How well do first-principles methods describe V3S (I-42m)?

### Volume
| source | value | notes |
|---|---|---|
| GGA-PBEsol | 12.22 Å³/atom | calculated |
| r²SCAN | 12.49 Å³/atom | calculated |
| r2SCAN+D3(BJ)-ATM | 12.35 Å³/atom | calculated |
| r2SCAN+rVV10 | 12.4 Å³/atom | calculated |
| GGA-PBE | 12.66 Å³/atom | calculated |
| PET-OMAD-S (machine-learned potential) | 12.18 Å³/atom | calculated |
| expt. | 12.86 Å³/atom | diffraction |

### Lattice constant c
| source | value | notes |
|---|---|---|
| r²SCAN | 4.526 Å | calculated |
| expt. | 4.589 Å | α (high-temperature), tI32 |

### Lattice constant a
| source | value | notes |
|---|---|---|
| r²SCAN | 9.396 Å | calculated |
| expt. | 9.47 Å | α (high-temperature), tI32 |